Calculated properties

When GaAs (F-43m) is measured, the volume is 22.59 Å³/atom (diffraction). Within PBEsol, ZB gallium(III) arsenide is found to have a V/N of 22.7 Å³/atom.

Ba₃Sr₂CdO₆ [Pmmm, orthorhombic] was studied in SevenNet-l3i5 (machine-learned potential), where its V/N equals 19.5 Å³/atom.

Measurements on BaZnBO3F (P-6) find a volume of 13.59 Å³/atom (diffraction). Within LDA+U, BaZnBO₃F [P6̄, hexagonal] is found to have a V/N of 12.7 Å³/atom.

MgZn₃Si₄O₁₂ [C2, monoclinic] was studied in MACE-MPA-0 (machine-learned potential), where its V/N equals 11.6 Å³/atom.

When CdSe (P63mc) is measured, the volume is 28.05 Å³/atom (diffraction). wurtzite cadmium(II) selenide [P6₃mc, hexagonal] was studied in MACE-MPA-0 (machine-learned potential), where its V/N equals 30.3 Å³/atom.

SnSiGeC [Imm2, orthorhombic] was studied in r²SCAN, where its V/N equals 17.9 Å³/atom.

In the lab, Ag (Fm-3m) shows a volume of 17.06 Å³/atom (diffraction). elemental silver [Fm3̄m, cubic] was studied in r²SCAN, where its V/N equals 17.3 Å³/atom.

HfZrP₂I₂ [Pm, monoclinic] was studied in MACE-MPA-0+D3(BJ) (machine-learned potential), where its V/N equals 28.1 Å³/atom.

When Sb2Te3 (R-3m) is measured, the volume is 31.24 Å³/atom (diffraction). Sb2Te3 [R-3m] was studied in PET-OMat-S+D3(BJ) (machine-learned potential), where its V/N equals 31.9 Å³/atom.

HfTiSn₂S₈ [C2/m, monoclinic] was studied in PBE, where its V/N equals 23.3 Å³/atom.

Al2PSb [P3m1] was studied in r²SCAN, where its V/N equals 24.7 Å³/atom.

Measurements on Fe3C (Pnma) find a volume of 9.70 Å³/atom (320 K, diffraction). Within PET-OMat-S (machine-learned potential), Fe3C [R-3c] is found to have a V/N of 10.1 Å³/atom.